We ran GGA-PBE on LaSbZr [#129] and found that its magnetic moment is 0.1 μB per atom. When Pb2Pd3Te2 [#59] is calculated with r2SCAN meta-GGA, the density is 9.58 g/cm³, the energy above competing phases is 3 meV/atom, the cohesive energy is 3.62 eV/atom and the states at Fermi level is 0.23 per eV per atom. Experimentally, Pb2Pd3Te2 (Pmmn) has a density of 9.9 g/cm³ (pašavaite, directly measured, synthetic). When AgCuO2 [#194] (no spin) is calculated with r2SCAN meta-GGA, the formation energy is -0.4 eV per atom. When As2PPd6 [#189] is calculated with r2SCAN meta-GGA, the formation energy is -0.4 eV per atom. When HfLi2O3 [#15] is calculated with DD-r²SCANH with spin-orbit coupling, the excess of the least direct gap over the band gap by DD-r2SCANH is 0.12 eV. We ran band alignment in G0W0 (on r²SCAN's bands) on a (0001)-oriented ilmenite-type O3SnZn surface [#148] and found that its electron affinity by G0W0 at the most stable face is 4.59 eV. We ran VASP (PBE) on a slab of Ge(111) (surface site fractions ⅔ Br and ⅓ H, lattice strain +0.5%) (remark: counted from the hydrogen-terminated face) and found that its added surface stress is -0.432 N/m. We ran r2SCAN meta-GGA on spinel AgIn5S8 and found that its magnetic moment is 0.0 μB per atom. We ran r2SCAN meta-GGA on F4NaY [#125] and found that its hole self-trapping energy is 1.96 eV and its depth of the self-trapped hole's level is 5.25 eV. When a 40-µm-thick 2H-GaN drift layer doped to 1 × 10¹⁶ cm⁻³ is calculated with VASP (mBJ), the breakdown voltage is 1970 V and the electrons' drift velocity at breakdown is 0.887 10⁷ cm/s. When 10^19 cm⁻³ Mg-doped GaSb from growth at 650 °C and anion share 0.3 is calculated with VASP (PBEsol), the log10 of the holes per cm³ is 19.63, the acceptor level is 0.0102 eV, the log10 of the compensating charge per cm³ is 14.98 and the supersaturation is -0.227 eV. When the (110) surface of RaSeS [P4/mmm] is calculated with r²SCAN+rVV10, the surface energy is 0.4 J/m². We ran HSE06 hybrid DFT on FNbO2 [#38] and found that its computed least direct gap is 4.52 eV. Experimentally, FNbO2 (alloy, Pm-3m) has a band gap of 3.2 eV. We ran GGA-PBE on IrNi4Zr [#216] and found that its computed band gap is 0.0 eV. We ran VASP (HSE06, coarse mesh) on GaInSb2 at −2% strain and found that its radiative coefficient B is 1.44 10⁻¹⁰ cm³/s, its log10 of the direct electron Auger coefficient Cn is -27.13 cm⁶/s and its height of the lowest X or L valley is 0.231 eV. We ran r²SCAN+rVV10 on As2HgO6 [#162] and found that its density is 7.25 g/cm³, its energy above competing phases is -71 meV/atom and its cohesive energy is 3.87 eV/atom. When Ba3O9Te2 [#194] is calculated with r2SCAN meta-GGA, the volume is 16 Å³ per atom. In experiments on it, the volume is 15.19 Å³/atom (diffraction). When interstitial H in CaGeO3 perovskite [Pnma] is calculated with r2SCAN meta-GGA, the binding energy of one added H atom is -2.09 eV, the volume that one added H atom takes up is 13.4 Å³ and the change of the cell's net moment with one H atom added is 0.00 μB. When a (210)-oriented Ge2Th3 surface [#127] is calculated with r2SCAN meta-GGA, the surface energy is 1.4 J/m². When Li2O2Sr [#164] is calculated with r2SCAN meta-GGA, the bulk modulus is 85 GPa. We ran HSE06 hybrid DFT on Ga2S2Se [#44] and found that its computed least direct gap is 1.84 eV. When Nb2Se [I4/mmm] is calculated with optB86b-vdW, the formation energy is -0.5 eV per atom. We ran r²SCAN+rVV10 on LuInF6 [R-3] and found that its formation energy is -3.6 eV per atom. When FeO6Sr2Ti [#123] is calculated with r²SCAN+U, the formation energy is -2.8 eV per atom. We ran r²SCAN+rVV10 on CsRu2P2 [P4/mmm] and found that its density is 6.05 g/cm³, its energy above competing phases is 484 meV/atom, its cohesive energy is 4.50 eV/atom and its states at Fermi level is 0.73 per eV per atom. We ran GGA-PBE on P4PbRh6 [#187] and found that its formation energy is -0.6 eV per atom. When F12MgSb2 [#148] is calculated with r²SCAN+rVV10, the volume is 13 Å³ per atom. When threefold-coordinated N adjacent to Si in polar HfO2 at Δμ(O) = −1.8 eV is calculated with HSE06 hybrid DFT, the relaxation energy of the first electron is 1.68 eV, the optical depth of the first electron is 2.54 eV and the correlation energy U is 0.425 eV. We ran HSE06 hybrid DFT on AsBaLi [#187] and found that its computed band gap is 1.2 eV. When YSnF7 [Imm2] is calculated with r2SCAN meta-GGA, the density is 4.09 g/cm³, the energy above competing phases is 99 meV/atom and the cohesive energy is 4.92 eV/atom. When AlI5Mg2Te [#8] is calculated with r²SCAN+rVV10, the formation energy is -0.9 eV per atom. We ran VASP (PBEsol with hybrid band edges) on Nb-doped (10^20.6 cm⁻³) MoSe2 alloyed with 40% MoS2 and grown at 1100 °C with an anion share of 0.65 and found that its log10 of the holes per cm³ is 20.60, its acceptor level is 0.159 eV and its supersaturation is -0.0138 eV.